ZrSb (No. 63), (010) surface, 10.4 Å film by DFT-r2SCAN => mean density of states in a window of roughly ±0.2 eV centred on EF 0.646 states/eV per atom
Sc3Pd12Sn (P4/mmm), neutral Pd vacancy (site 2 of 5), 32-atom cell by rMS-RPBEl => mean density of states in a window of roughly ±0.4 eV centred on EF 0.615 states/eV per atom
rubidium(I) oxide, (10-10) slab, about 14 Å thick, with K for the outermost Rb by DFT-r2SCAN => calculated electronic band gap 0.36 eV
Ba2Pt8As (No. 8), neutral V_{Ba}, 33-atom cell by DFT-r2SCAN => mean density of states in a window of roughly ±0.4 eV centred on EF 0.539 states/eV per atom
Ni3Sn2Sb2 (No. 1), neutral Ni_{Sb} (5-fold site), 35-atom cell by r²SCAN+rVV10 => mean density of states in a window of roughly ±0.4 eV centred on EF 0.454 states/eV per atom
Y2OS2 (No. 14), (001) surface, 6.7 Å film by HSE03 => calculated electronic band gap 3.27 eV
CaZn2GaSi, (100) slab, about 8 Å thick (on the ordered crystal's own axes), with La for the outermost Ca by OFR2 (remark: doubtful) => mean density of states in a window of roughly ±0.2 eV centred on EF 0.223 states/eV per atom
MgTiPd (No. 129), neutral Pd_{Ti}, 54-atom cell, from the pure elements by AM05 (remark: doubtful: it includes the strain energy of another functional's geometry) => formation energy E_f 0.52 eV
NbCoNiAl (No. 216) by DFT-PBEsol => mean density of states in a window of roughly ±0.2 eV centred on EF 0.992 states/eV per atom, average Fermi velocity 2.183 10⁵ m/s, electron spin polarization in an energy window around EF -23.36 %, GH 48.61 GPa, VRH Young's modulus 135.1 GPa, elastic stiffness c11 230.4 GPa
NbSnS2Se2 (No. 164), In_{Sn}, 1 in 4 by r²SCAN-L (remark: doubtful: it includes the strain energy of another functional's geometry) => substitution energy E_sub -0.04 eV
MgNi2P2 (No. 139), Al_{Ni}, 1 in 10 by DFT (LDA) => mean density of states in a window of roughly ±0.4 eV centred on EF 0.335 states/eV per atom
Pt7Ni4 (No. 2), (100) surface, 9.1 Å film by DFT-PBEsol => nearest-neighbor distance averaged over all atoms 2.544 Å, geometric slab thickness excluding atomic radii 8.176 Å, shortest interatomic contact 2.484 Å
Ti2Nb2NiCu3 (No. 25) by BLYP => mean density of states in a window of roughly ±0.4 eV centred on EF 0.677 states/eV per atom
FeSeS (No. 198), (001) surface, 5.5 Å film by DFT-r2SCAN => surface energy σ 1.01 J/m²
TiIrGe (No. 62), (001) surface, 7.3 Å film by DFT-HSE06 => calculated electronic band gap 0.00 eV; vs observed: bulk TiIrGe (Pnma): band gap = 0 eV (a metal, no gap)
BaY4In5 (No. 123), (110) surface, 10.7 Å film by DFT-r2SCAN => workfunction 3.31 eV